Calculated properties

Within HISS, O₄SiSr₂(010) surface in Fddd (d_slab = 5.1 Å) is found to have an ionization potential of 6.7 eV. A sheet of HfPtSe3Te in Cm (2 layers) was studied in HSE06+D3(BJ) (remark: doubtful), where its ionization potential equals 4.8 eV. AgCl₆K₂V(10-10) surface in P-3m1 (d_slab = 11.9 Å) was studied in r2SCAN, where its ionization potential equals 5.3 eV. α-Fe₂O₃(11-20) surface in R-3c (d_slab = 4.7 Å) was studied in r2SCAN, where its ionization potential equals 5.8 eV. When Fe2O3 (hematite (alpha, corundum type), R-3c) is measured, the ionisation energy is 6.6 eV (film, photoelectron spectroscopy). O₄SeSr(001) surface in I4₁/a (d_slab = 6.1 Å) was studied in HSE03, where its ionization potential equals 8.2 eV. The (11-20) surface of CaHfO3 in R-3 (11.0 Å film) was studied in AM05, where its ionization potential equals 5.8 eV. Within HLE17, the (11-20) surface of RbAlPH in P63mc (4.0 Å film) is found to have an ionization potential of 4.5 eV. Within PBEsol, the (100) surface of RbO4I in I41/a (9.0 Å film) is found to have an ionization potential of 7.1 eV. The (001) surface of BaTiS4 in C2/c (13.9 Å film) was studied in SCAN+rVV10, where its ionization potential equals 5.4 eV. Cd₄MgS₃Te₂(100) surface in I-4m2 (d_slab = 4.3 Å) was studied in r2SCAN+D3(BJ)-ATM, where its ionization potential equals 5.7 eV. Within BEEF-vdW, NiAs-type MgSe(10-10) surface in P6₃/mmc (d_slab = 10.0 Å) is found to have an ionization potential of 6.3 eV. Within HISS, a (010) film of Ge3O4 (about 12 Å thick, with S for the outermost O) is found to have an ionization potential of 5.8 eV. gamma-CsI₃Pb(001) surface in Pnma (d_slab = 8.8 Å) was studied in PBEsol, where its ionization potential equals 5.7 eV. Experiment gives CsI3Pb (orthorhombic perovskite, Pnma) an ionisation energy of 6.25 eV (film, UPS with fitted band onset). A free-standing 2D crystal of SSb₄SeTe₄ in Cm (1 ML) was studied in LDA (remark: doubtful), where its ionization potential equals 5.2 eV. Within r2SCAN+D3(BJ)-ATM, AsOYZn(11-20) surface in R-3m (d_slab = 7.8 Å) is found to have an ionization potential of 4.3 eV. Nb₂O₇Sr₂(110) surface in C2/m (d_slab = 11.2 Å) was studied in HSE03, where its ionization potential equals 7.0 eV. Within optB88-vdW, the (100) surface of InGaAl2P4 in I-42m (13.9 Å film) is found to have an ionization potential of 5.6 eV. Cl₄Gd₂S(001) surface in C2/c (d_slab = 6.8 Å) was studied in HSE06, where its ionization potential equals 6.1 eV. Bi₂O₂Se₃Sr₂(010) surface in C2/m (d_slab = 8.1 Å) was studied in HSE12, where its ionization potential equals 5.1 eV. Cd₃S₃Te₂Zn₂(010) surface in Cm (d_slab = 4.2 Å) was studied in HISS, where its ionization potential equals 6.6 eV. BaNiO₂(100) surface in Cmcm (d_slab = 5.6 Å) was studied in PBEsol, where its ionization potential equals 2.5 eV. Within HSE06, Al₂As₃In(100) surface in Cmc2₁ (d_slab = 12.3 Å) is found to have an ionization potential of 5.8 eV. Br₃CsK₂(010) surface in Immm (d_slab = 6.9 Å) was studied in r2SCAN, where its ionization potential equals 6.0 eV. O₂SrZn(010) surface in Pnma (d_slab = 6.6 Å) was studied in r2SCAN, where its ionization potential equals 5.0 eV. KNa₂P(010) surface in Pmmn (d_slab = 12.8 Å) was studied in HSE12, where its ionization potential equals 3.0 eV. Within r2SCAN, a free-standing 2D crystal of PtSSe (remark: doubtful) is found to have an ionization potential of 6.0 eV. Within r2SCAN+D3(BJ), In₂Te₃(0001) surface in R-3c (d_slab = 6.7 Å) is found to have an ionization potential of 5.4 eV. Within PBEsol, the (100) surface of Cs2MnF2Cl4 in I4/mmm (10.3 Å film) is found to have an ionization potential of 6.5 eV. Se₄Ti₅(001) surface in I4/m (d_slab = 3.4 Å) was studied in BEEF-vdW, where its ionization potential equals 4.0 eV. The (010) surface of GdF3 in Pnma (3.5 Å film) was studied in r2SCAN, where its ionization potential equals 9.4 eV. The (010) surface of RbBeCl3 in Cmc21 (13.7 Å film) was studied in WC, where its ionization potential equals 6.7 eV. Br₅PRb₂(100) surface in I4mm (d_slab = 7.7 Å) was studied in HSE06, where its ionization potential equals 6.4 eV.